Simulation summary

| Crystal | Space group | System | measured | Method | Remark | Result |
|---|---|---|---|---|---|---|
| CdSnO3 | Pnma | (001) surface, 5.6 Å film | - | GGA-PBE | - | surface formation energy 0.96 J/m^2 |
| SnGeTe2 | Cm | (010) surface, 6.4 Å film | - | GGA-PBEsol | - | ionisation energy 4.53 eV |
| Mo1 S4 Se4 W3 | P3m1, #156 | sulfur-site bismuth (site 3 of 4), substituted fraction x = 1/12 | - | PBE+D3(BJ) | doubtful | net spin magnetisation per cell 0.495 Bohr magnetons; maximum atom-resolved spin moment 0.075 Bohr magnetons |
| Pt1 Sn1 Te4 | P2/m, #10 | - | - | r²SCAN | - | electronic density of states near the Fermi level (within about 0.4 eV) 0.362 states/eV per atom |
| Pd2 Si2 Th1 | I4/mmm, #139 | (100) facet, t_film = 4.2 Å | - | GGA-PBEsol | - | electronic density of states near the Fermi level (within about 0.2 eV) 0.624 states/eV per atom |
| Nb2 O5 | Pmmn, #59 | (010) facet, t_film = 19.3 Å | bulk Nb2 O5 (orthorhombic T-phase, Pbam): band gap 3.42 eV (powder, UV-vis spectroscopy) | GGA-PBE | - | calculated minimum direct band gap 1.776 eV |
| As1 Li1 N4 Na1 P1 | I-4, #82 | nitrogen-site sulfur, substituted fraction x = 1/16 | - | MACE-MPA-0 (machine-learned potential) | - | substitution energy 1.14 eV |
| S3 Se1 Zn4 | Cm, #8 | (010) facet, t_film = 5.9 Å | - | GGA-PBE | - | average nearest-neighbor distance ⟨dNN⟩ 2.316 angstrom; film thickness measured between the outermost atomic centers 4.358 angstrom; shortest interatomic distance 2.272 angstrom |